Calculated properties

compound & space group & case & theory & remark & result & experimental value \\
\hline
cubic MgPtSi & F$\bar{4}$3m & - & WC & - & density of states within about 0.2 eV of the Fermi level 0.445 states/eV per atom; mean Fermi velocity 8.833 10⁵ m/s & - \\
NbMo4Si & Amm2 & +1% uniaxial strain along [001] & AM05 & - & density of states within about 0.2 eV of the Fermi level 0.829 states/eV per atom & - \\
Ir2CuAl6 & P-3m1 & - & PBEsol & - & density of states within about 0.2 eV of the Fermi level 0.425 states/eV per atom; shear modulus (Hill average) 39.17 GPa; Young's modulus (Hill average) 106.4 GPa; elastic constant C11 178.6 GPa; elastic constant C12 100.0 GPa; elastic constant C13 96.09 GPa & - \\
tetragonal Ta$_{2}$WMo & P4/mmm & - & LAK & - & density of states within about 0.2 eV of the Fermi level 0.826 states/eV per atom; mean Fermi velocity 5.795 10⁵ m/s & - \\
tetragonal BaAg$_{2}$P$_{2}$ & I4/mmm & - & TM & - & density of states within about 0.2 eV of the Fermi level 0.301 states/eV per atom & - \\
orthorhombic W$_{2}$V$_{2}$CN$_{3}$ & Cmmm & in the Ti$_{2}$V$_{2}$CN$_{3}$ lattice & r2SCAN & - & density of states within about 0.2 eV of the Fermi level 0.671 states/eV per atom & - \\
trigonal MgPd$_{3}$Co$_{2}$ & P$\bar{3}$m1 & - & rSCAN & - & density of states within about 0.2 eV of the Fermi level 0.660 states/eV per atom; spin polarisation near the Fermi level -69.05 %; largest spin moment on one atom 2.184 μB & - \\
Sn3SSe3Te2 & P3m1 & on the lattice of Pt3SSe3Te2 & HSE06+D3(BJ) & doubtful: it relaxed to a cell whose proportions differ from the given one's by over 8% & density of states within about 0.2 eV of the Fermi level 0.242 states/eV per atom & - \\
rhombohedral Cu$_{2}$STe & R3m & - & r²SCAN+SOC & - & density of states within about 0.2 eV of the Fermi level 0.708 states/eV per atom & - \\
orthorhombic Ni$_{2}$S & Cmcm & - & rVV10 & - & density of states within about 0.2 eV of the Fermi level 1.065 states/eV per atom & - \\
orthorhombic NbRuIrMo & Pmmm & in the NbRuIrCo lattice & HSE06 & - & density of states within about 0.2 eV of the Fermi level 0.744 states/eV per atom; mean Fermi velocity 6.585 10⁵ m/s & - \\
HfAsSb & P4/nmm & - & PBEsol & - & density of states within about 0.2 eV of the Fermi level 0.331 states/eV per atom; shear modulus (Hill average) 37.38 GPa; Young's modulus (Hill average) 100.1 GPa; elastic constant C11 158.0 GPa; elastic constant C12 114.2 GPa; elastic constant C13 51.80 GPa & - \\
tetragonal Zr$_{2}$MoMg & P4/mmm & - & r2SCAN & - & density of states within about 0.2 eV of the Fermi level 0.895 states/eV per atom; mean Fermi velocity 3.354 10⁵ m/s; Drude plasma energy (mean over directions) 4.097 eV; Drude plasma energy (in the basal plane) 4.216 eV; Drude plasma energy (along c) 3.850 eV; resistivity times mean free path, ρλ (mean over directions) 12.46 10⁻¹⁶ Ω m² & - \\
cubic Mn$_{3}$Pt & Pm$\bar{3}$m & - & optB88-vdW & - & density of states within about 0.2 eV of the Fermi level 1.234 states/eV per atom; mean Fermi velocity 3.523 10⁵ m/s; spin polarisation near the Fermi level 15.41 %; largest spin moment on one atom 0.501 μB & ordered moment = 3 μB (for Mn, give or take 0.3, at 77 K, by neutron diffraction, on a powder) \\
tetragonal Al$_{4}$PNSb$_{2}$ & P$\bar{4}$m2 & - & MS2 & - & density of states within about 0.2 eV of the Fermi level 0.080 states/eV per atom & - \\
YGe3 & Cmcm & - & r2SCAN & - & density of states within about 0.2 eV of the Fermi level 0.292 states/eV per atom & - \\
monoclinic Pt$_{3}$GeSi$_{2}$ & Cm & in the Pt$_{3}$PdSi$_{2}$ lattice & vdW-DF3-opt2 & - & density of states within about 0.2 eV of the Fermi level 0.371 states/eV per atom & - \\
A15 Nb3Si & Pm-3n & - & MS2 & - & density of states within about 0.2 eV of the Fermi level 1.339 states/eV per atom & - \\
tetragonal TaFeRh$_{2}$ & P4/mmm & in the TaRuRh$_{2}$ lattice & HISS & - & density of states within about 0.2 eV of the Fermi level 0.235 states/eV per atom; spin polarisation near the Fermi level -57.67 %; largest spin moment on one atom 3.235 μB & - \\
tetragonal Pd$_{8}$TeS & P$\bar{4}$ & (001) biaxial strain, ε = -0.8% & PBEsol & - & density of states within about 0.2 eV of the Fermi level 0.459 states/eV per atom; energy relative to the unstrained cell 0.905 meV/atom; mean in-plane stress, positive in tension -1.115 GPa & - \\
tetragonal SnGeTe & P4/nmm & - & MS-PBEl & - & density of states within about 0.2 eV of the Fermi level 0.403 states/eV per atom & - \\
WRh2Cu & I4/mmm & - & vdW-DF2 & - & density of states within about 0.2 eV of the Fermi level 0.465 states/eV per atom; mean Fermi velocity 5.453 10⁵ m/s & - \\
hexagonal Ti$_{2}$Zn & P$\bar{6}$2m & in the Ti$_{2}$Al lattice & PBEsol & - & density of states within about 0.2 eV of the Fermi level 1.517 states/eV per atom; Drude plasma energy (mean over directions) 2.420 eV; Drude plasma energy (in the basal plane) 2.447 eV; Drude plasma energy (along c) 2.365 eV; resistivity times mean free path, ρλ (mean over directions) 14.24 10⁻¹⁶ Ω m²; resistivity times mean free path, ρλ (in the basal plane) 14.56 10⁻¹⁶ Ω m² & - \\
hexagonal LaIrAl & P$\bar{6}$2m & - & vdW-DF-cx & - & density of states within about 0.2 eV of the Fermi level 0.767 states/eV per atom & - \\